- Cu₃AgNi₂ [P4/mmm, No. 123]: DFT-PBEsol volume 11.9 Å³/atom
- Zn2GePbAs4 [I-42m]: DFT-PBEsol volume 24.3 Å³/atom
- BeP₂ [P2₁/c, No. 14], (010) plane strained biaxially by +1%: DFT-r2SCAN volume 16.5 Å³/atom
- Ni₅Pd₂Fe₂ [C2/m, No. 12], (010) plane strained biaxially by -1.5%: SevenNet-l3i5 (machine-learned potential) volume 12.1 Å³/atom
- In₂Se [Fmm2, No. 42], pressurized to 6 GPa: TM volume 21.6 Å³/atom
- ScBi3Sb2Te9 [P3m1], +1% uniaxial strain along [11-20]: r2SCAN+D3(BJ) volume 33.5 Å³/atom
- C₁₈H₁₀F₆ [P-1, No. 2], pressurized to 4 GPa: DFT (LDA) volume 8.0 Å³/atom [observed: C18H10F6 (P-1) at ambient pressure: volume = 10.45 Å³/atom (183 K, diffraction)]
- SnPb₃Se₂Te₂ [P4/mmm, No. 123], uniaxially strained by +1.5% along [110]: GFN1-xTB (tight binding) volume 27.5 Å³/atom
- Co₃Mn₅B₈ [Cm, No. 8]: DFT-PBEsol volume 7.9 Å³/atom
- CaZn2O3 [Immm], at 5 GPa: DFT-r2SCAN volume 11.1 Å³/atom
- GaSe [I4/mmm]: r2SCAN-L volume 20.6 Å³/atom [observed: GaSe (P63/mmc): volume = 24.24 Å³/atom (diffraction)]
- CoSr₂SbO₆ [I4/m, No. 87]: PET-OMat-S (machine-learned potential) (remark: not the ground state) volume 12.7 Å³/atom
- V2S3 [R-3c]: DFT-r2SCAN volume 15.6 Å³/atom
- CdMg₃RbP₃ [Pmm2, No. 25]: DFT-PBEsol volume 24.0 Å³/atom
- C₇H₆ClNO₄S [P-1, No. 2], uniaxially strained by -0.5% along [001]: r2SCAN+D3(BJ) volume 10.8 Å³/atom [observed: unstrained C7H6ClNO4S (P-1): volume = 11.39 Å³/atom (298 K, diffraction)]
- TaZrCoSi2 [C2/m]: DFT-PBEsol volume 14.7 Å³/atom
- Be₄HgS₃Se₂ [Imm2, No. 44]: PET-MAD-S 1.6 (machine-learned potential) volume 17.5 Å³/atom
- Zr6CrSb2 [P-62m]: HISS volume 21.3 Å³/atom
- ScNi [Pm-3m, No. 221]: DFT-HSE06 volume 15.7 Å³/atom [observed: volume = 15.94 Å³/atom (diffraction)]
- FeMnTi₂ [P4/mmm, No. 123], P4/mmm chemical order, 33% hetero-pairs: DFT-PBEsol volume 12.5 Å³/atom
- Pb₂ZnBa [I4/mmm, No. 139], uniaxially strained by +1% along [110]: DFT-r2SCAN volume 30.2 Å³/atom
- Co₂B [I4/mcm, No. 140], uniaxially strained by -1% along [110]: DFT-HSE06 (remark: doubtful: the cell isn't fully relaxed) volume 8.6 Å³/atom [observed: unstrained Co2B (I4/mcm): volume = 8.85 Å³/atom (diffraction)]
- ZnCo₃Mn₅Ti₃ [P3m1, No. 156]: DFT-PBEsol volume 11.9 Å³/atom
- AgH₄WNS₄ [I-4, No. 82]: DFT (LDA) volume 15.2 Å³/atom
- SbGaO₂S [P4mm, No. 99]: DFT-HSE06 volume 15.4 Å³/atom
- CoFePt₂ [Imm2, No. 44]: DFT-PBEsol volume 13.3 Å³/atom
- HfCdF₆ [P3, No. 143]: DFT-PBEsol volume 16.6 Å³/atom
- RhNi₄ [I4/m, No. 87]: SevenNet-l3i5 (machine-learned potential) volume 11.7 Å³/atom
- CdSiBr6 [R-3]: PET-MAD-S 1.6 (machine-learned potential) volume 27.1 Å³/atom
- CdCaBaSb₂ [Cmc2₁, No. 36], uniaxially strained by +2% along [100]: PET-OMAD-S (machine-learned potential) volume 32.2 Å³/atom
- Ni₃CoMn₂ [Cmmm, No. 65]: SevenNet-l3i5 (machine-learned potential) volume 11.4 Å³/atom
- Ga₂InSc₂N₅ [C2/m, No. 12]: PET-OMAD-S (machine-learned potential) volume 10.8 Å³/atom